1. TlGaTe2, sheet, +1.5% uniaxial strain in its plane, at right angles to a shortest lattice vector: GGA-PBEsol mean nearest-neighbor separation 2.696 Å, z_max − z_min of the atomic positions 5.306 Å, minimum first-shell coordination distance d_min of Te 2.711 Å, longest Te–X distance (X = first-shell neighbor) 2.857 Å, lateral strain ε_lat (in-plane) -0.334 %
2. wurtzite cuprous chloride (P6_3mc, hexagonal), -1% uniaxial deformation along [1-100]: HSE computed energy band gap 2.37 eV; vs observed: unstrained CuCl (F-43m): band gap = 3.4 eV (direct)
3. Zr2TiSiO8 (I-4m2): rigid-ion Morse (force field) (remark: without LO-TO splitting) ω_max(Γ) 1026 cm⁻¹
4. rock-salt yttrium mononitride (Fm-3m, cubic), +1.6% uniaxial deformation along [110]: GGA-PBEsol atomic volume 14.4 Å3/atom; vs observed: unstrained YN (Fm-3m): volume = 14.50 Å³/atom (diffraction)
5. Cd3PbSe4 (Amm2, orthorhombic): PET-OMat-S (machine-learned potential) formation energy from the elements -0.53 eV per atom
6. Rb4Au7Sn2 (R-3m), +0.75% uniaxial strain along [0001]: GGA-PBEsol atomic volume 29.8 Å3/atom; vs observed: unstrained Rb4Au7Sn2 (R-3m): volume = 29.88 Å³/atom (diffraction)
7. Cu7In3 (C2, monoclinic), +1% uniaxial deformation along [010]: GGA-PBEsol computed energy band gap 0.00 eV
8. Sr3Ti2SnO9 (P4/mmm, tetragonal), -1.6% uniaxial deformation along [001]: GGA-PBEsol elastic strain energy 3.190 meV/atom, uniaxial stress (+ tensile, − compressive) -5.033 GPa